Calculated properties

Crystal  Symmetry  System  experiment  Theory  Remark  Result
Ca2MnTeO6  Fm-3m  -  -  r²SCAN  not the ground state  formation enthalpy -2.20 eV/atom
Ti2MoCu  P4/mmm  -  -  WC  -  atomic volume 14.8 Å³ per atom
Ca2BiI  R-3m  -  -  HSE  doubtful: it includes the strain energy of another functional's geometry  formation enthalpy -1.31 eV/atom
Ti2TaMo3  Cmmm  -  -  r2SCAN+SOC  -  density of states within about 0.2 eV of the Fermi energy 1.456 states/eV per atom
Ga2S2Te  Cc  +3% uniaxial strain along [100], other dimensions held  -  GGA-PBEsol  -  elastic strain energy 3.584 meV atom⁻¹; σ (uniaxial, tension positive) 1.425 GPa
Sn5Ge4Si3  Cm  -  -  HSE  -  formation enthalpy 0.15 eV/atom
ScNbGe  P4/nmm  -  -  HISS+SOC  -  atomic volume 18.8 Å³ per atom
InGa3NAs3  Pm  +3% biaxial strain in the (010) plane, other dimensions held  -  GGA-PBEsol  -  minimum optical phonon frequency ω_min at the Γ point (imaginary modes negative) 57.42 cm-1
Ag2ZnPbTe4  I-42m  -  -  GGA-PBEsol  without LO-TO splitting  maximum zone-center phonon frequency (no LO-TO splitting) 182 cm-1
L12 AgCu3  Pm-3m  -  -  LDA  -  minimum optical phonon frequency ω_min at the Γ point (imaginary modes negative) 135.4 cm-1
MoCu4  I4/mmm  -  -  GGA-PBEsol  -  ρ(300 K) 7.6 micro-ohm cm
ScInS2  R3m  -  -  PET-OMAD-S (machine-learned potential)  -  bulk modulus B_0 50 GPa
Li2O  Fm-3m  +2.4% biaxial strain in the (110) plane, other dimensions held  -  PET-MAD-S 1.6+D3(BJ) (machine-learned potential)  -  elastic strain energy 6.412 meV atom⁻¹; mean biaxial stress (tension positive) 5.301 GPa
InGaZnO4  R3m  -3% uniaxial strain along [11-20]  -  PET-OMat-S (machine-learned potential)  -  elastic strain energy 5.468 meV atom⁻¹; σ (uniaxial, tension positive) -4.825 GPa
Mg2ScAl3O8  Cm  -  -  r²SCAN  -  electron band mass 1.32 mₑ
K2CdZrO4  I-4  -  -  LDA  -  formation enthalpy -2.33 eV/atom
Sn2Se5  C2/m  -  -  r²SCAN  -  minimum optical phonon frequency ω_min at the Γ point (imaginary modes negative) -88.82 cm-1
Ba2V3O9  P21  +1% biaxial strain in the (001) plane, other dimensions held  -  GGA-PBEsol  -  net magnetization 0.07 μ_B/atom
Ti2Ag4Ni2B  I4/mmm  on the lattice of Ti2Rh4Ni2B  -  r²SCAN  -  mean nearest-neighbour (NN) spacing 2.141 Å; mean first-shell distance ⟨R⟩ for the Ag site 2.078 Å
BaSn2  P-3m1  -  -  GGA-PBEsol  without LO-TO splitting  maximum zone-center phonon frequency (no LO-TO splitting) 155 cm-1
KClF6  R-3  +2.25% uniaxial strain along [11-20], other dimensions held  -  SevenNet-l3i5 (machine-learned potential)  doubtful  elastic strain energy 0.644 meV atom⁻¹; σ (uniaxial, tension positive) 0.580 GPa
AuSn2Sb  R-3m  -  -  PET-OMat-S (machine-learned potential)  -  minimum optical phonon frequency ω_min at the Γ point (imaginary modes negative) 76.64 cm-1
ordered SrCd2Al0.5In0.5Si  C2  at 0.5 GPa  -  PET-OMAD-S (machine-learned potential)  -  minimum optical phonon frequency ω_min at the Γ point (imaginary modes negative) 50.45 cm-1
BaSe  P63/mmc  -  BaSe (B1, Fm-3m): density 5.02 g/cm³  r²SCAN  -  density 4.949 g/cm^3; mean nearest-neighbour (NN) spacing 3.315 Å; lattice constant a 4.559 Å; length of lattice vector c 8.064 Å; average distance from the Se site to its 6 nearest neighbors 3.315 Å
calcite CaCO3  R-3c  at 8 GPa  CaCO3 (R-3c) at ambient pressure: volume 12.25 Å³/atom (295 K, diffraction)  MS0  -  atomic volume 11.5 Å³ per atom
h-BN  P63/mmc  +0.75% uniaxial strain along [1-100]  BN (hexagonal (layered), P63/mmc): smallest direct gap 6.42 eV (film, 300 K, photocurrent excitation spectroscopy)  GW (G₀W₀@r2SCAN)  -  calculated lowest direct bandgap 6.540 eV
C11b Zr2Pd  -  +4.5% shear strain between [110] and [001]  -  PET-MAD-S 1.6 (machine-learned potential)  -  minimum optical phonon frequency ω_min at the Γ point (imaginary modes negative) 103.4 cm-1
NaH2I  P21/m  -  -  r2SCAN+D3(BJ)  -  calculated bandgap energy 5.25 eV
NbRhAl2  P4/mmm  -  -  MACE-MPA-0 (machine-learned potential)  -  c44 120.5 GPa; Voigt-Reuss-Hill Poisson ratio ν_VRH 0.294; v_L (polycrystal) 6.471 km/s; transverse acoustic velocity v_T in polycrystalline form 3.493 km/s; Debye temperature (elastic) 470.9 K
ordered In0.75Ga0.25P0.75Sb0.25  R3m  on the lattice of In3GaAs3Sb  -  r²SCAN  -  mean nearest-neighbour (NN) spacing 2.579 Å; average distance from the P site to its 4 nearest neighbors 2.619 Å
zincite (ZnO)  -  -0.8% biaxial strain in the (10-10) plane  unstrained ZnO (wurtzite, P63mc): band gap 3.4 eV (300 K)  AM05  -  calculated bandgap energy 1.00 eV
ScTl2InCl6  R3  -  -  LDA  -  electron band mass 1.26 mₑ